IrMo2Si3 [P4/mmm, #123] by PET-OMat-S (machine-learned potential) (remark: without LO-TO splitting) -> top optical phonon 334 cm-1
Nb2TaSe6H3 [Cm, #8] by r2SCAN+D3(BJ) -> volume 16.8 Å³/atom
CdAg2SiSe2Te2 [C2, #5] by SevenNet-0+D3(BJ) (machine-learned potential) -> bulk modulus 35 GPa
KGaTe2 [I-42d] by AM05 -> energy of formation -0.68 eV/atom
YSi2 [P6/mmm, #191] by r2SCAN-L -> density of states within about 0.2 eV of the Fermi level 0.602 states/eV per atom, mean Fermi velocity 6.844 10⁵ m/s
γ′-AlCo3 by OFR2 -> volume 11.0 Å³/atom
Zn4CdO5 [R3m, #160], +3% biaxial strain in the (0001) plane, other dimensions held by MACE-MPA-0 (machine-learned potential) -> energy relative to the unstrained cell 17.97 meV/atom, mean in-plane stress, positive in tension 6.837 GPa
TlHgAs3O6 [R3, #146] by MACE-MPA-0 (machine-learned potential) (remark: without LO-TO splitting) -> top optical phonon 728 cm-1
tetragonal perovskite HfSrO3, +3% biaxial strain in the (001) plane by GGA-PBEsol -> volume 14.1 Å³/atom
In2AuAgS4 [I-4, #82] by GAM -> lowest optical phonon at the zone centre (negative if imaginary) -36.51 cm⁻¹
AlGa5N4As2 [P3m1, #156] by SCAN -> computed band gap 0.00 eV
SnSc4O8 [C2/m, #12] by r2SCAN meta-GGA -> volume 13.6 Å³/atom
orthorhombic MgSiN2 [Pna2_1, #33], +0.8% biaxial strain in the (001) plane by GGA-PBEsol -> computed band gap 3.92 eV; vs observed: unstrained MgSiN2 (wurtzite-type superstructure, orthorhombic, Pna21): band gap 5.6 eV (powder, X-ray absorption and emission spectroscopy)
KHg2AlS4 [I222], at 1.5 GPa by HSE06 hybrid DFT -> volume 25.1 Å³/atom
In4BSb5 [Imm2, #44], +1% biaxial strain in the (001) plane, other dimensions held by r2SCAN meta-GGA (remark: without LO-TO splitting) -> top optical phonon 515 cm-1
PdRb2H6 [Fm-3m, #225] by r2SCAN meta-GGA (remark: doubtful) -> hole mass (harmonic mean over directions) 3.999 m_e
Si5C3Ge2 [I-4m2, #119], -0.8% biaxial strain in the (001) plane by HISS -> density of states within about 0.2 eV of the Fermi level 0.083 states/eV per atom, mean in-plane stress, positive in tension -2.272 GPa
Nb3Co2Mg3 [P-62m] by r2SCAN meta-GGA -> density of states within about 0.2 eV of the Fermi level 0.674 states/eV per atom
CuNaF2 [P6_3/mmc, #194] by TASK -> median energy of the optical transitions 10.76 eV
ZnPdMgBa [Cm, #8] by HSE12s -> volume 27.1 Å³/atom
InAuSb [P3m1, #156] by GGA-PBEsol -> volume 24.2 Å³/atom
TiBa2OS3 [Immm, #71] by r2SCAN+D3(BJ) (remark: doubtful) -> mean electronic relative permittivity 7.208, long-wavelength refractive index (mean over directions) 2.685
CaAg2SiSe4 [I-42m] by GGA-PBEsol -> volume 23.2 Å³/atom
LaNiSiN [P4/nmm] by DFT-LDA -> energy of formation -1.29 eV/atom
Mo3Co [Immm, #71], +1% uniaxial strain along [001] by GGA-PBEsol (remark: without LO-TO splitting) -> top optical phonon 263 cm-1
CdMgSe2 [P4/mmm, #123] by HSE06 hybrid DFT -> lowest optical phonon at the zone centre (negative if imaginary) 53.76 cm⁻¹
SnTiSr4O8 [C2/m, #12] by SG4 (remark: doubtful) -> hole mass (harmonic mean over directions) 1.523 m_e
BeLiP [R-3m, #166] by TASK -> hole mass (harmonic mean over directions) 0.372 m_e
Ga2AgNaTe4 [I-4, #82] by SCAN -> hole mass (harmonic mean over directions) 0.257 m_e
BaLaNi2P2 [P-3m1] by LDA (VWN) -> density of states within about 0.2 eV of the Fermi level 0.413 states/eV per atom
InCo [Pm-3m, #221] by HSE06 hybrid DFT -> density of states within about 0.2 eV of the Fermi level 0.519 states/eV per atom, spin polarisation near the Fermi level -53.37 %, largest spin moment on one atom 1.855 μB
Al4Cu2RuIr [Cmm2, #35] by PET-OMat-S (machine-learned potential) -> energy of formation -0.59 eV/atom